Calculated properties

V₃Rh₃Co₂ [Immm]; DFT (PBEsol); longest center-to-vertex distance in the Co coordination polyhedron: 2.581 Å
Hf₅ZrS₃ [R3]; DFT (PBEsol); elastic stiffness coefficient c33: 217.3 GPa; elastic stiffness coefficient c44: 95.43 GPa; νH: 0.317; longitudinal wave velocity of the polycrystalline aggregate: 4.587 km s⁻¹; polycrystalline transverse sound velocity: 2.373 km s⁻¹; θD from the mean sound velocity: 296.7 K
FeCo₆Pd [Pmm2]; MACE-MPA-0 (machine-learned potential) (remark: without LO-TO splitting); highest optical phonon frequency at Γ: 260 cm^-1
PtPd2Tl [P4/mmm]; optB88-vdW; θD from the mean sound velocity: 196.0 K
CsHSe [P2₁/m]; DFT (PBEsol); mh* (harmonic average over directions): 0.891 mₑ
cubic barium zirconate, -3% equibiaxial strain in (110); DFT (PBEsol); average volume per atom: 14.0 Å3/atom [expt.: unstrained BaZrO3 (Pm-3m): volume = 14.73 Å³/atom (diffraction)]
Mg4Sn3GeAs8 [P1]; DFT (PBEsol); average volume per atom: 26.8 Å3/atom
Sc₄CoCu₃ [P4/mmm]; DFT (PBEsol) (remark: doubtful); net magnetization: 0.04 μ_B/atom
CuCoSe₂ [P4̄m2]; rVV10 (remark: not the ground state); net magnetization: 0.51 μ_B/atom
CaInI₃ [R3m]; PET-OMAD-S (machine-learned potential); G_VRH: 5.82 GPa; Hill-averaged Young's modulus: 15.19 GPa; elastic stiffness coefficient c11: 21.29 GPa; elastic stiffness coefficient c12: 8.38 GPa; elastic stiffness coefficient c13: 9.92 GPa; elastic stiffness coefficient c33: 18.09 GPa
AlCo3Ag [R3m]; PBEsol+DMFT; largest local d moment surviving at long times in the paramagnet: 1.361 μB; largest instantaneous d-shell magnetic moment: 1.788 μB; mass enhancement m*/m: 3.428
MoPt₄Se₁₀ [C2/m]; r²SCAN+rVV10; electronic density of states near the Fermi level (within about 0.4 eV): 0.227 states/eV per atom; spin polarisation near the Fermi level: 46.10 %; maximum site-projected spin moment: 2.004 μB
calcium orthostannate [Pbam]; HLE17; calculated band gap: 3.75 eV [expt.: band gap = 5.05 eV]
C₁₂H₁₈Cd₂Cl₄N₆Te₂ [P1̄]; PET-OMat-S+D3(BJ) (machine-learned potential) (remark: without LO-TO splitting); highest optical phonon frequency at Γ: 3346 cm^-1
MoPt₄Ni₃ [I4/mmm], pressurized to 4.5 GPa; DFT (PBEsol); average volume per atom: 13.1 Å3/atom
C₁₈H₂₄N₂O₄ [P1̄], pressurized to 1 GPa; HSE06+D3; unit-cell edge length a: 4.871 Å; unit cell dimension b: 6.779 Å; length of lattice vector c: 11.90 Å; D_calc: 1.425 g/cm³; ⟨dNN⟩: 1.126 Å; minimum first-shell distance around O: 1.015 Å [expt.: C18H24N2O4 (P-1): a = 5.226, b = 6.893, c = 12.162 Å (single crystal, 93 K, single-crystal X-ray diffraction, on the paper's own axes)]
AgCuHgGeSe₄ [Ama2], -2.4% [100] uniaxial strain; DFT (r2SCAN); electronic density of states near the Fermi level (within about 0.4 eV): 0.363 states/eV per atom; energy relative to the unstrained structure: 1.391 meV/atom; uniaxial stress σ (positive in tension): -0.806 GPa
Ga₄NP₂As [Cm], -3% [001] uniaxial strain; hybrid DFT (HSE06); calculated lowest direct bandgap: 0.652 eV
MnFe3PtNi3 [Imm2], +0.5% biaxial strain in the (001) plane; DFT (PBEsol); average volume per atom: 11.5 Å3/atom
GdNi₂Ge₂ [I4/mmm]; PET-OMat-S (machine-learned potential); formation energy: -0.69 eV/atom
Zr₃TiPt₄Pd₈ [I4/mmm]; DFT-LDA; electronic density of states near the Fermi level (within about 0.4 eV): 0.567 states/eV per atom
ScAlBr6 [Fm-3m], on the lattice of ScGaBr6; hybrid DFT (HSE06); CBM effective mass: 0.48 mₑ
Ti3MoNi4 [R-3m]; DFT (PBEsol); average volume per atom: 13.0 Å3/atom
PbHgSe₂ [R3̄m]; DFT (PBEsol); average volume per atom: 25.5 Å3/atom